trigonal indium gallium nitride In2GaN3 (space group P-3m1, trigonal), under 15 GPa pressure by PET-MAD-S 1.6 (machine-learned potential) → average volume per atom 10.8 Å3/atom
trigonal ditantalum silicide (space group P-3m1, trigonal), (10-10) biaxial strain, ε = -2% by MACE-MPA-0 (machine-learned potential) → average volume per atom 16.8 Å3/atom
trigonal Si3C (space group P-3m1, trigonal) by HSE12s → average volume per atom 14.6 Å3/atom
trigonal Ga4P3As (space group P3m1, trigonal), (11-20) biaxial strain, ε = -1% by GGA-PBEsol → average volume per atom 20.4 Å3/atom
orthorhombic antimony trifluoride (space group Ama2, orthorhombic) by r2SCAN+D3(BJ) → average volume per atom 15.9 Å3/atom [experiment: volume = 16.76 Å³/atom (diffraction)]
tetragonal AlB2P2As (space group I-4m2, tetragonal), (100) biaxial strain, ε = +1.5% by r2SCAN+D4 → average volume per atom 15.3 Å3/atom
cubic SrAg2Y intermetallic (space group Fm-3m, cubic) by WC → average volume per atom 25.0 Å3/atom
L12 TiPd3, (001) biaxial strain, ε = -2% by SevenNet-l3i5 (machine-learned potential) → average volume per atom 14.9 Å3/atom [experiment: unstrained TiPd3 (Pm-3m): volume = 13.94 Å³/atom (diffraction)]